r²SCAN predicts that CoPdF6 (space group No. 148) has a calculated least direct gap of 0.60 eV.
In experiments on SnClF (Pnma), the volume is 22.59 Å³/atom (diffraction). r2SCAN+rVV10 predicts that SnClF (space group No. 62) has a volume of 23.0 Å³/atom.
r2SCAN+rVV10 gives AgHgSCl (space group P2/m) a density of 6.47 g/cm³, an energy above competing phases of -19 meV/atom and a cohesive energy of 2.56 eV/atom.
r2SCAN+rVV10 predicts that La2PdSe4 (space group No. 139) has an energy of formation of -1.61 eV/atom.